Computed values

* indium aluminum oxide InAlO$_{3}$ (R3c), +4.5% biaxial strain in (0001), no Poisson relaxation: LAK computed bandgap 2.51 eV
* TiMg$_{2}$SiO$_{6}$ (R3): PBE ρ$_{calc}$ 3.755 g/cm3, average nearest-neighbour interatomic distance 1.871 Å, cell length a 4.962 Å, lattice constant c 13.72 Å, average Ti-site bond length (6 nearest neighbors) 1.981 Å
* PtPdSi (P4/nmm): PBE mean density of states in a window of roughly ±0.4 eV centred on E$_{F}$ 0.327 states/eV per atom, relative energy vs. F$\bar{4}$3m ordering 6.206 meV per atom
* CoCu intermetallic (P$\bar{6}$m2): PET-OMat-S (machine-learned potential) bulk elastic modulus 171 GPa
* lead hafnium titanium oxide Pb$_{3}$HfTi$_{2}$O$_{9}$ (Cmmm): r2SCAN cell length a 5.657 Å, lattice constant b 16.96 Å, lattice constant c 4.020 Å, ρ$_{calc}$ 8.955 g/cm3, average nearest-neighbour interatomic distance 2.099 Å, minimum distance from Ti to its nearest neighbors 1.914 Å
* AuTl3 (Pm-3n): r2SCAN (remark: doubtful) mean density of states in a window of roughly ±0.2 eV centred on E$_{F}$ 0.367 states/eV per atom
* orthorhombic tridymite (SiO2) (C2221), -0.75% uniaxial strain along [100]: rigid-ion Morse (force field) average volume per atom 15.0 Å^3/atom [experiment: unstrained SiO2 (C2221): volume 15.08 Å³/atom (diffraction)]
* magnesium iron nickel oxide Mg$_{2}$FeNi$_{3}$O$_{8}$ (R$\bar{3}$m): r2SCAN largest local spin magnetic moment μ$_{spin}$ 3.940 μB